* calcite-type VBO3, -1% biaxial strain parallel to (0001): DFT (PBE) V/N 9.0 Å^3/atom [experiment: unstrained VBO3 (R-3c): volume 8.64 Å³/atom (diffraction)]
* ordered Sc0.5In0.5N (Cm): SevenNet-0 (machine-learned potential) (remark: without LO-TO splitting) highest-frequency Γ mode without LO–TO splitting 601 cm-1
* MnSiN2 (Cm): SevenNet-0+D3(BJ) (machine-learned potential) enthalpy of formation -0.57 eV/atom
* Pb2ZrTiO6 (Pmm2): HSE06 hybrid DFT computed energy gap 3.68 eV